Formula & Space group & System & Theory & Remark & Result & expt. \\
\hline
WTaTe$_{4}$ & - & sheet & PBE & - & calculated band gap E$_{g}$ 0.00 eV & - \\
ZnSiN$_{2}$ & R3m, rhombohedral & +1.5% biaxial strain in the (0001) plane & PBE & - & cell volume per atom 11.0 Å^3/atom & - \\
zinc-blende ScN & F-43m & - & LDA & without LO-TO splitting & highest-frequency Γ mode without LO–TO splitting 519 cm^-1 & ScN (Fm-3m): highest zone-centre phonon = 340.7 cm⁻¹ (film, spectroscopic ellipsometry) \\
Mn5FeSi2 & Amm2 & - & PBEsol & doubtful: it relaxed to a cell whose proportions differ from the given one's by over 8% & net magnetization 1.08 μB/atom & - \\
Ga$_{6}$SbBi$_{5}$ & Cm, monoclinic & -1.5% uniaxial strain along [010] & r²SCAN & doubtful & density of electronic states g(E) within roughly 0.4 eV on either side of the Fermi level 0.057 states/eV per atom & - \\
Co21B6Sb2 & Fm-3m & - & PBE & - & largest atomic spin magnetic moment 1.740 Bohr magnetons & - \\
ZrAgTeSe & R3m & - & PET-OMAD-S (machine-learned potential) & - & elastic stiffness coefficient c$_{11}$ 94.04 GPa; elastic stiffness coefficient c$_{12}$ 41.41 GPa; elastic stiffness coefficient c$_{13}$ 54.28 GPa; elastic stiffness coefficient c$_{33}$ 87.53 GPa; elastic stiffness coefficient c$_{44}$ 0.85 GPa & - \\
GaCsBrF$_{2}$ & Imm2, orthorhombic & - & PBE & - & cell volume per atom 30.4 Å^3/atom & - \\
PdPtGe$_{2}$ & Pmc2$_{1}$, orthorhombic & - & WC & - & density of electronic states g(E) within roughly 0.2 eV on either side of the Fermi level 0.264 states/eV per atom & - \\
Hf3Nb3C5 & Cm & - & PBE & - & lattice constant a 5.601 Å; b lattice parameter 9.650 Å; lattice parameter c 5.593 Å; theoretical density 10.20 g/cm3; average distance from each atom to its closest neighbor 2.163 Å; β angle of the conventional unit cell 109.6 deg & - \\
MoW$_{4}$N$_{5}$ & P$\bar{6}$m2, hexagonal & +1% biaxial strain in the (0001) plane & LAK & - & cell volume per atom 10.5 Å^3/atom & - \\
Eu3Pd4Ag2Sb5 & Pmmn & - & PBE+U & - & largest atomic spin magnetic moment 6.740 Bohr magnetons & - \\
PtSnS$_{4}$ & C2/m, monoclinic & -2% biaxial strain in the (100) plane & MACE-MPA-0+D3(BJ) (machine-learned potential) & - & cell volume per atom 20.5 Å^3/atom & - \\
CsCl-type CsBr & Pm-3m & at 1.5 GPa & r2SCAN+D3(BJ) & without LO-TO splitting & highest-frequency Γ mode without LO–TO splitting 93 cm^-1 & CsBr (Pm-3m) at ambient pressure: highest zone-centre phonon = 76.39 cm⁻¹ (measured phonon dispersion) \\
Mn2AlB2 MAB phase & Cmmm & - & PBEsol & - & net magnetization 0.13 μB/atom & - \\
La3Pt3As4 & I-43d & - & r²SCAN & - & density of electronic states g(E) within roughly 0.4 eV on either side of the Fermi level 0.768 states/eV per atom & - \\